Calculated properties

| crystal | symmetry | case | theory | remark | result | experiment |
|---|---|---|---|---|---|---|
| BiFeO3 | No. 161 | (0001) biaxial strain, ε = -0.5% | PET-OMat-S (machine-learned potential) | not the ground state | V/N 12.8 Å^3/atom | unstrained BiFeO3 (R3c): volume = 12.36 Å³/atom (296 K, diffraction) |
| L12 AgPt3 | - | - | r²SCAN+rVV10 | - | electronic density of states near the Fermi level (within about 0.2 eV) 0.846 states/eV per atom | - |
| ordered Mg0.75Cd0.25O | No. 8 | - | r2SCAN | doubtful: it includes the strain energy of another functional's geometry | ΔH_f -2.45 eV atom⁻¹ | - |
| Ti2Ta2Co5Ni | No. 99 | - | PBEsol | - | magnetization M 0.32 Bohr magnetons per atom | - |
| ZnSnO2 | No. 99 | - | LDA | doubtful | hole effective mass (harmonic mean over directions) 1.072 mₑ | - |
| ferroelectric orthorhombic HfO2 | - | - | HSE06 | - | calculated smallest direct gap 6.241 eV | HfO2 (phase not stated): smallest direct gap = 5.9 eV |
| MgCrB3O7 | No. 67 | - | PBE+U | - | ΔH_f -2.70 eV atom⁻¹ | - |
| HgZn2O3 | No. 146 | biaxially strained by +3.6% in the (0001) plane, cell otherwise fixed | PBEsol | - | ΔE vs. the undeformed cell 22.31 meV atom⁻¹; average in-plane stress (tensile positive) 7.241 GPa | - |
| ordered ZrS1.25Se0.75 | No. 6 | - | LDA | doubtful: it includes the strain energy of another functional's geometry | ΔH_f -1.40 eV atom⁻¹ | - |
| ordered W0.25Mo0.75S2 | No. 25 | (001) biaxial strain, ε = +2.4% | HSE06@PBE | - | calculated smallest direct gap 2.031 eV | - |
| InGaPAs | No. 6 | (100) biaxial strain, ε = -1.2% | optB88-vdW | - | ΔE vs. the undeformed cell 2.150 meV atom⁻¹; average in-plane stress (tensile positive) -1.144 GPa | - |
| Sb3Ga3P2As4 | Cm | - | PET-OMat-S (machine-learned potential) | - | wavenumber of the lowest-lying optical phonon at the Brillouin zone centre (negative if imaginary) 44.88 cm-1 | - |
| Hg2Mg3S4Se | No. 160 | - | PBEsol | - | calculated band gap E_g 0.21 eV | - |
| SrCd2Sb2 | No. 164 | - | PBE | - | density of states at the Fermi level 0.026 states/eV per atom | - |
| InGaZnO4 | R3m | -0.5% uniaxial strain along [0001] | PBEsol | - | V/N 11.7 Å^3/atom | - |
| ScNbCS | R3m | - | r²SCAN+rVV10 | - | calculated band gap E_g 0.00 eV | - |